| Formula | Space group | System | experimental value | Theory | Remark | Cell volume per atom [Å3/atom] |
|---|---|---|---|---|---|---|
| Al$_{2}$PAs | P$\bar{4}$m2 | - | - | PBEsol+D3(BJ) | - | 21 |
| Cs2SiH6 | Fm-3m | - | - | PET-MAD-S 1.6 (machine-learned potential) | - | 17 |
| Zn$_{4}$Rh$_{8}$CdMgGe$_{2}$ | I4/mmm | - | - | r2SCAN+D3(BJ)-ATM+SOC | - | 14 |
| Ti$_{4}$CaSrO$_{10}$ | P1 | -2% biaxial strain in the (100) plane | - | rigid-ion Morse (force field) | - | 13 |
| GeC2O4 | C2/c | - | - | r2SCAN+rVV10 | - | 13 |
| CdFr$_{4}$P$_{2}$ | R$\bar{3}$m | - | - | DFT-PBEsol | - | 45 |
| PbPd | Cmcm | - | - | PET-MAD-S 1.6 (machine-learned potential) | - | 22 |
| Mo$_{2}$ZnMgN$_{4}$ | P$\bar{3}$m1 | - | - | DFT-r2SCAN | - | 10 |
| tetragonal platinous sulfide | - | - | volume 18.36 Å³/atom (diffraction) | DFT (LDA) | - | 18 |
| Ti$_{2}$MgSrN$_{4}$ | P4mm | - | - | DFT-HSE06 | - | 13 |
| CdSnO$_{3}$ (cadmium metastannate) | R32 | R3 order with 75% unlike pairs | - | DFT-PBEsol | - | 13 |
| Mn$_{2}$SnF$_{6}$ | P$\bar{3}$1m | - | - | DFT-r2SCAN | - | 15 |
| CrRb$_{3}$Te$_{4}$ | I$\bar{4}$3m | -1% biaxial strain in the (001) plane | - | DFT-r2SCAN | - | 41 |
| Sn$_{2}$Hf | Cmcm | - | - | DFT-PBEsol | - | 22 |
| AgZnIn2 | R-3m | - | - | DFT-PBEsol | - | 20 |
| Ni$_{2}$YGe$_{2}$ | I4/mmm | - | - | DFT-r2SCAN | - | 16 |
| fergusonite gadolinium orthoniobate | - | - | - | DFT-r2SCAN | - | 13 |
| Ga$_{2}$V$_{5}$C$_{3}$ | R$\bar{3}$m | - | - | PET-OMat-S (machine-learned potential) | - | 11 |
| Cu$_{2}$AgS$_{2}$O$_{10}$ | C2/m | -1% uniaxial strain along [010] | - | DFT-PBEsol | - | 12 |
| ZnAg$_{2}$Ba$_{2}$O$_{2}$Te$_{2}$ | I4/mmm | - | - | DFT-PBEsol | - | 21 |
| HfNb$_{2}$Pb$_{3}$O$_{9}$ | P$\bar{3}$m1 | - | - | MACE-MPA-0 (machine-learned potential) | - | 14 |
| GaInZn$_{4}$O$_{7}$ | P6$_{3}$/mmc | - | - | MACE-MPA-0+D3(BJ) (machine-learned potential) | - | 12 |
| CdPt$_{2}$Sc | P4/mmm | - | - | PET-OMAD-S (machine-learned potential) | - | 17 |
| Nb5W4Mo | P4/mmm | - | - | DFT-HSE06 | - | 17 |
| AuTa$_{4}$C$_{2}$As | P$\bar{6}$m2 | - | - | PET-MAD-S 1.6 (machine-learned potential) | - | 14 |
| Ag3NbS3Se | R3m | - | - | DFT-PBEsol | - | 27 |
| InTi$_{2}$N MAX phase | - | - | - | DFT-PBEsol | - | 14 |
| CoPO | P2$_{1}$3 | - | - | DFT-PBEsol | - | 10 |
| LiO$_{2}$F | P4$_{2}$/ncm | - | - | rev-vdW-DF2 | doubtful | 13 |
| GaZr$_{6}$P$_{2}$ | P$\bar{6}$2m | - | - | DFT-PBEsol | - | 19 |
| RbInTe | Cmcm | - | - | DFT-r2SCAN | - | 40 |
| Mo$_{2}$Ta | Fd$\bar{3}$m | - | - | MACE-MPA-0 (machine-learned potential) | - | 17 |